Calculated properties

## monoclinic YScSi$_2$O$_7$ in C2, (001)-plane biaxial strain: -1.5%
GGA-PBE results
volume: 12.3 Å³ per atom

## orthorhombic ordered Si$_{0.5}$Sn$_{0.5}$ in Fmmm, (010)-plane biaxial strain: -2.4%
PET-OMat-S (machine-learned potential) results
volume: 28.4 Å³ per atom

## orthorhombic IrWO$_5$ in Amm2
r2SCAN meta-GGA results
volume: 13.2 Å³ per atom

## PbSnHf2O6 in P4/mmm, at 3 GPa
GGA-PBEsol results
volume: 13.6 Å³ per atom

## Pb2ZrSnO6 in P4mm
GGA-PBEsol results
volume: 14.1 Å³ per atom

## rhombohedral InGaNSb in R3m, (0001)-plane biaxial strain: +1%
GGA-PBEsol results
volume: 21.6 Å³ per atom

## LiSbO3 in R-3, -3% biaxial strain in the (11-20) plane
GGA-PBE results
volume: 11.3 Å³ per atom
expt.: unstrained LiSbO3 (Pnna): volume = 10.78 Å³/atom (diffraction)

## ZnGeN2 in R3m
RPBE results
volume: 12.5 Å³ per atom
expt.: ZnGeN2 (Pna21): volume = 11.40 Å³/atom (diffraction)